Computed values

(11-20)-oriented trigonal Ti2C surface [R-3m, rhombohedral], slab thickness = 6.2 Å
functional: DFT (PBEsol)
work function Φ: 2.6 eV

SnGeSe2, sheet
functional: DFT (PBEsol)
electron affinity χ: 3.4 eV

Ni2CuAu5 intermetallic [P2/m, monoclinic]
functional: PET-OMat-S (machine-learned potential)
bulk modulus B_0: 147 GPa

(001)-oriented rock-salt NbC surface [Fm-3m, cubic], slab thickness = 6.7 Å
functional: DFT (PBEsol)
remark: doubtful: it includes the strain energy of another functional's geometry
γ_surf: 1.7 J/m²
experiment: NbC (Fm-3m): mean surface energy = 2.35 J/m²

(010)-oriented PbSi3CGe3 surface [Cm, monoclinic], slab thickness = 7.7 Å
functional: DFT (PBEsol)
mean nearest-neighbour distance: 2.158 Å
vertical distance between the film's topmost and bottommost nuclei: 5.982 Å
shortest nearest-neighbor distance: 1.820 Å

(10-10)-oriented hexagonal Na3Sb surface [P63/mmc, hexagonal], slab thickness = 9.2 Å
functional: RPBE
remark: doubtful: it includes the strain energy of another functional's geometry
γ_surf: 0.6 J/m²

Pt [Fm-3m]
functional: DFT (PBEsol)
atomic volume: 15 Å^3/atom
experiment: volume = 15.08 Å³/atom (diffraction)

ordered ZnIn0.5Ga1.5O4 [Cm, monoclinic]
functional: MACE-MPA-0+D3(BJ) (machine-learned potential)
atomic volume: 11 Å^3/atom

platinum cadmium arsenide Pt5CdAs [P4/mmm, tetragonal], lead on the arsenic site, 1/4 substitution
functional: DFT (PBE)
remark: doubtful
substitutional energy: 1.8 eV

VW2Ge3Si3 [Cm], As substituting for Si (next to 2 Ge, 3 Si, 2 V and 3 W), 1 in 9
functional: rVV10
density of states within about 0.4 eV of the Fermi energy: 0.290 states/eV per atom

LaB6 [Pm-3m], (111) surface, 9.5 Å film
functional: RPBE+D3
remark: doubtful: it includes the strain energy of another functional's geometry
γ_surf: 1.8 J/m²

ordered Ta0.25Nb0.75S2 [Cmmm, orthorhombic]
functional: DFT (PBEsol)
a-axis length: 8.477 Å
lattice constant b: 8.487 Å
length of lattice vector c: 6.591 Å
density: 5.015 g/cc
mean nearest-neighbour distance: 2.407 Å
shortest nearest-neighbor distance: 2.403 Å